rock-salt TaC [Fm-3m]
functional: r2SCAN meta-GGA
lattice constant a: 4.463 Å
density: 14.41 g/cm³
mean distance to the nearest neighbour: 2.232 Å
expt.: a = 4.455 Å (face-centred cubic), density 14.65 g/cm³ (NaCl type, X-ray)

SrBaTi2O6 [P4/mmm], -2% biaxial strain in the (001) plane
functional: DFT (PBEsol)
electron effective mass: 0.55 m_e

Pt3SSe5 [P3m1], +2% (0001) biaxial strain
functional: r2SCAN+rVV10
density of states within about 0.2 eV of the Fermi level: 0.179 states/eV per atom

WC [P63mc]
functional: PET-MAD-S 1.6 (machine-learned potential)
elastic constant C44: 18.40 GPa
Poisson's ratio (Hill average): 0.432
longitudinal speed of sound in a polycrystal: 4.890 km/s
transverse speed of sound in a polycrystal: 1.692 km/s
elastic Debye temperature: 246.5 K
expt.: WC (P-6m2): longitudinal speed of sound 6900 m/s, transverse speed of sound 4.4 km/s (ceramic, 98.5% dense, sound velocity measurement); WC (hexagonal, P-6m2): Poisson's ratio 0.22, Debye temperature 493 K (calorimetric, computed per mole of metal atoms, not per mole of all atoms, low-temperature specific heat)

cubic BAs [F-43m]
functional: DFT (PBE)
bulk modulus: 132 GPa
expt.: bulk modulus 148 GPa (zinc blende)

ordered Hf1.5Zr1.5N2O3 [Cm], +1% uniaxial strain parallel to [010]
functional: DFT (PBE)
remark: doubtful
hole mass (harmonic mean over directions): 1.505 m_e

WSeTe [Pm]
functional: optB88-vdW
formation energy: -0.23 eV/atom

Ag2CdGeSe4 [Aem2]
functional: PBEsol0
remark: doubtful: it includes the strain energy of another functional's geometry
energy relative to the I-4 order: 8.345 meV/atom

CsCl-type LiAu
functional: DFT (PBEsol)
remark: doubtful
volume: 14.3 Å³/atom

ZrSnS3Se [P3m1]
functional: SevenNet-l3i5 (machine-learned potential)
remark: doubtful: it includes the strain energy of another functional's geometry
formation energy: -0.68 eV/atom

lithium dysprosium sulfide (LiDyS2) [R-3m]
functional: DFT (PBE)
density of states within about 0.2 eV of the Fermi level: 1.183 states/eV per atom
mean Fermi velocity: 0.596 10⁵ m/s
spin polarisation near the Fermi level: -99.89 %
largest spin moment on one atom: 4.750 μB

zinc blende AlP, -1.5% uniaxial strain parallel to [001]
functional: HSE06@PBE
theoretical band gap: 2.15 eV
expt.: unstrained AlP (F-43m): band gap 2.45 eV (300 K, indirect absorption edge)